* Tl₂CS in R-3m, No. 166: GGA-PBEsol volume per atom 18.6 Å³ per atom
* Sr₂HfTiO₆ in Pmm2, No. 25: MACE-MPA-0 (machine-learned potential) volume per atom 13.4 Å³ per atom
* ZrSi in Cmmm, No. 65: GGA-PBEsol volume per atom 17.5 Å³ per atom [experiment: ZrSi (Cmcm): volume = 17.49 Å³/atom (diffraction)]
* ScAl3O6 in Cm: CHGNet 0.3.0 (machine-learned potential) volume per atom 10.6 Å³ per atom
* In2SbAs in P-4m2, +3% biaxial strain in the (001) plane: PET-OMAD-S (machine-learned potential) volume per atom 32.0 Å³ per atom
* ZrSi₂O₆ in C2, No. 5: GGA-PBE volume per atom 16.4 Å³ per atom
* TiZrS₃Se in P3m1, No. 156: PBE+D3(BJ) volume per atom 21.0 Å³ per atom
* WMo₃S₆Se₂ in Cm, No. 8, under 3 GPa pressure: LDA volume per atom 16.9 Å³ per atom
* Pb₄HgSnSe₆ in P-3m1, No. 164: r²SCAN+rVV10 volume per atom 27.5 Å³ per atom
* LiNiBO₃ in Cc, No. 9: PBE+U volume per atom 9.6 Å³ per atom
* Cs₃CuF₅ in P4/mbm, No. 127: r²SCAN volume per atom 22.4 Å³ per atom
* Mo2SSe2Te in P3m1: LDA volume per atom 20.1 Å³ per atom
* TaBaSe₂ in P-6m2, No. 187: GGA-PBEsol volume per atom 26.1 Å³ per atom
* Mg₂TiSnO₆ in R3, No. 146: GGA-PBE volume per atom 11.3 Å³ per atom
* NbPF in Cmmm, No. 65, -1.2% [010] uniaxial strain: GGA-PBEsol volume per atom 15.8 Å³ per atom
* Sc₂CuS₃Se in P-6m2, No. 187: PBE+D3(BJ) volume per atom 20.9 Å³ per atom
* Ge₃Si₃N₈ in Pm, No. 6, biaxially strained by -1.5% in the (100) plane: PET-OMat-S (machine-learned potential) volume per atom 11.4 Å³ per atom
* HfZrTi₂O₈ in Cm, No. 8, -2% [010] uniaxial strain: PET-OMAD-S (machine-learned potential) volume per atom 13.0 Å³ per atom
* HfSnS3Se in P3m1: PET-OMat-S+D3(BJ) (machine-learned potential) volume per atom 22.9 Å³ per atom
* SnSi₄C₃Ge₂ in R3m, No. 160, under 3 GPa pressure: GFN1-xTB (tight binding) volume per atom 15.5 Å³ per atom
* MoAl₂ in Cmmm, No. 65: GGA-PBE volume per atom 15.3 Å³ per atom
* GaAlAs₂ in P3m1, No. 156: GGA-PBEsol volume per atom 23.0 Å³ per atom
* rutile TiO₂, biaxially strained by -2.4% in the (100) plane: PET-OMAD-S (machine-learned potential) volume per atom 10.1 Å³ per atom [experiment: unstrained TiO2 (P42/mnm): volume = 10.40 Å³/atom (diffraction)]
* Mo₅B₂Si T2 phase, under 5 GPa pressure: r²SCAN volume per atom 12.4 Å³ per atom [experiment: Mo5B2Si (I4/mcm) at ambient pressure: volume = 12.46 Å³/atom (diffraction)]
* YSc₄N₅ in I4/m, No. 87: PET-OMAD-S (machine-learned potential) volume per atom 11.8 Å³ per atom
* TiTa₇ in P2/m, No. 10: SevenNet-0 (machine-learned potential) volume per atom 18.2 Å³ per atom
* L10 NiFe in P4/mmm, No. 123: PW91 volume per atom 11.3 Å³ per atom [experiment: volume = 11.49 Å³/atom (diffraction)]
* rutile SnO₂: r²SCAN volume per atom 12.1 Å³ per atom [experiment: volume = 11.91 Å³/atom (diffraction)]
* CoNi3Ge4 in Pm, -3% uniaxial strain along [001]: GGA-PBEsol volume per atom 12.9 Å³ per atom
* HCrO2 in Pnma: r²SCAN volume per atom 8.1 Å³ per atom [experiment: HCrO2 (Pmn21): volume = 7.82 Å³/atom (diffraction)]
* IrPt₂NiSi₄ in Pm, No. 6: MACE-MPA-0 (machine-learned potential) volume per atom 14.3 Å³ per atom
* Hg₂NiF₄ in Imma, No. 74: PBE+U volume per atom 17.1 Å³ per atom